{"formula": "hafnium tantalum carbide Hf2Ta3C5", "sg": "Immm", "case": "(010) facet, 9.0 Å slab", "xc": "PET-MAD-S 1.6 (machine-learned potential)", "specific surface energy [J/m²]": 1.62}
{"formula": "corundum-type indium oxide(10-11) surface", "sg": "R-3c", "case": "9.2 Å slab", "xc": "DFT-PBE", "⟨dNN⟩ [Å]": 2.087, "slab thickness between the outermost nuclei [Å]": 8.944, "min. internuclear distance [Å]": 2.010}
{"formula": "In2Ni3S2 shandite", "case": "neutral nitrogen interstitial, pure-element reservoirs, 28-atom supercell", "xc": "SevenNet-0 (machine-learned potential)", "E_f [eV]": 2.10}
{"formula": "CoPdNi intermetallic", "sg": "P3m1", "case": "(11-20) facet, 6.5 Å slab", "xc": "DFT-PBEsol", "specific surface energy [J/m²]": 2.17}
{"formula": "La3AlC", "sg": "Pm-3m", "xc": "PET-OMat-S (machine-learned potential)", "volume [A^3/atom]": 28.1}
{"formula": "rocksalt silver chloride(001) surface", "case": "16.3 Å slab", "xc": "DFT (LDA)", "ionization energy [eV]": 5.77, "experimental value": "AgCl (Fm-3m): ionisation energy 6 eV (photoemission threshold)"}
{"formula": "cadmium germanium phosphide chalcopyrite", "xc": "PET-OMat-S (machine-learned potential)", "volume [A^3/atom]": 23.1, "experimental value": "volume 22.15 Å³/atom (diffraction)"}
{"formula": "chromium molybdenum nitride CrMoN2", "sg": "P-3m1", "xc": "AM05", "remark": "doubtful", "average DOS within approximately ±0.4 eV of the Fermi level [states/eV per atom]": 0.687}
{"formula": "HfZrTiN3", "sg": "Imm2", "case": "(010) surface, 6.7 Å film", "xc": "DFT-r2SCAN", "⟨dNN⟩ [Å]": 2.156, "slab thickness between the outermost nuclei [Å]": 4.633, "min. internuclear distance [Å]": 2.033}
{"formula": "rock-salt AlP", "sg": "Fm-3m", "xc": "DFT-PBEsol", "average DOS within approximately ±0.4 eV of the Fermi level [states/eV per atom]": 0.315}
{"formula": "Nb3S3TeSe2", "case": "nanosheet", "xc": "DFT (LDA)", "remark": "doubtful", "work function [eV]": 5.53}
{"formula": "ordered Ga0.75Al0.25Sb0.5As0.5", "sg": "P-4m2", "case": "zinc replacing gallium (next to 4 As), Zn doping level: 16.7%", "xc": "DFT-PBEsol", "lattice parameter a [Å]": 4.162, "lattice parameter c [Å]": 11.84, "average nearest-neighbor distance at the 4-coordinate dopant site [Å]": 2.462, "change in cell volume per atom [%]": -0.750}
{"formula": "LiBiO3", "sg": "R-3c", "case": "(11-20) surface, 8.2 Å film", "xc": "SevenNet-0+D3(BJ) (machine-learned potential)", "specific surface energy [J/m²]": 1.25}
{"formula": "AgCuS (silver copper sulfide)", "sg": "Cmcm", "case": "(100) facet, 5.8 Å slab", "xc": "DFT (LDA)", "calculated VBM–CBM gap [eV]": 1.68, "experimental value": "bulk AgCuS (room-temperature orthorhombic (beta), Cmc21): band gap 1.25 eV (powder, 300 K, diffuse reflectance)"}
{"formula": "Cd3Pb3SeS2Te3", "sg": "Cm", "xc": "DFT-PBE", "volume [A^3/atom]": 28.2}
{"formula": "Al3NAs2(100) surface", "sg": "I-4m2", "case": "9.4 Å slab", "xc": "DFT-PBE", "⟨dNN⟩ [Å]": 2.172, "slab thickness between the outermost nuclei [Å]": 8.400, "min. internuclear distance [Å]": 1.870}
{"formula": "In4PAsSb2", "sg": "P3m1", "case": "neutral Sb-on-As antisite, under -0.75% of biaxial strain in the (0001) plane (on the ordered crystal's own axes), 32-atom cell", "xc": "DFT-PBEsol", "calculated gap between the highest occupied and lowest unoccupied levels [eV]": 0.000}
{"formula": "MgBe2As2", "sg": "P-3m1", "xc": "HSE06@PBE", "calculated VBM–CBM gap [eV]": 0.98}
{"formula": "KNaH2", "case": "(110) film, about 10 Å thick ({100} on the underlying cubic axes), with Ag for the outermost K", "xc": "HSE06@PBE", "calculated direct band gap [eV]": 3.514}
{"formula": "PtNiAg2Al6 intermetallic", "sg": "Cm", "case": "silicon replacing aluminum (next to 3 Ag, 6 Al, 1 Ni and 1 Pt), Si doping level: 16.7%", "xc": "DFT (LDA)", "average DOS within approximately ±0.4 eV of the Fermi level [states/eV per atom]": 0.265}
{"formula": "B3NP2(100) surface", "sg": "Imm2", "case": "7.5 Å slab", "xc": "DFT-PBEsol", "specific surface energy [J/m²]": 1.35}
{"formula": "Ni2Ge (dinickel germanide)", "sg": "Pnma", "case": "(010) facet, 7.6 Å slab", "xc": "DFT-PBEsol", "work function [eV]": 4.89}
{"formula": "trigonal tellurium", "case": "neutral vacancy, pure-element reservoirs, 27-atom supercell", "xc": "SevenNet-l3i5 (machine-learned potential)", "E_f [eV]": 0.35, "experimental value": "Te (P3121): vacancy formation energy 0.8 eV (single crystal, approximate, from quenched-in acceptor concentration attributed to vacancies, quenching)"}
{"formula": "Ba2FeTaO6 (barium iron tantalate)", "sg": "P4/mmm", "case": "hydrogen replacing oxygen (next to 2 Fe), H doping level: 16.7%", "xc": "DFT-PBE", "remark": "doubtful", "total magnetic moment per cell [μ_B]": 2.135, "largest local magnetic moment (spin contribution) [μ_B]": 1.980}
{"formula": "Mg3SnSi2N6", "sg": "P31m", "xc": "DFT-PBE", "ρ_calc [g/cm³]": 3.830, "⟨dNN⟩ [Å]": 1.854, "lattice parameter a [Å]": 5.562, "lattice parameter c [Å]": 5.370, "mean bond length at the Sn site for 4-fold coordination [Å]": 2.186, "mean bond length at the Si site for 4-fold coordination [Å]": 1.818}
{"formula": "silver thallium telluride AgTlTe", "sg": "Pnma", "case": "(010) facet, 9.7 Å slab", "xc": "DFT-r2SCAN", "electron affinity (EA) [eV]": 3.42}
{"formula": "ordered Sc0.5In0.5N", "sg": "P4/mmm", "xc": "HSE03", "calculated direct band gap [eV]": 1.604}
{"formula": "ordered W0.5Mo0.5Se2", "sg": "Pmma", "case": "nanosheet, 1-layer slab", "xc": "MACE-MPA-0+D3(BJ) (machine-learned potential)", "cleavage energy [J/m²]": 0.49}
{"formula": "Ag2CuSn", "sg": "Pmm2", "xc": "DFT (LDA)", "remark": "doubtful: it includes the strain energy of another functional's geometry", "formation energy [eV/atom]": 0.08}
{"formula": "rutile VO2", "sg": "P42/mnm", "case": "(100) surface, 6.8 Å film", "xc": "r2SCAN+rVV10", "average DOS within approximately ±0.2 eV of the Fermi level [states/eV per atom]": 0.346, "spin polarisation in the vicinity of the Fermi level [%]": 100}
{"formula": "barium zirconium tin oxide Ba3ZrSnO7", "sg": "I4mm", "case": "neutral vacant barium site (site 1 of 3), pure-element reservoirs, 24-atom supercell", "xc": "revPBE", "remark": "doubtful: it includes the strain energy of another functional's geometry", "E_f [eV]": 7.56}
{"formula": "RuAs", "sg": "Pnma", "case": "(001) surface, 12.7 Å film", "xc": "SevenNet-l3i5 (machine-learned potential)", "specific surface energy [J/m²]": 1.04}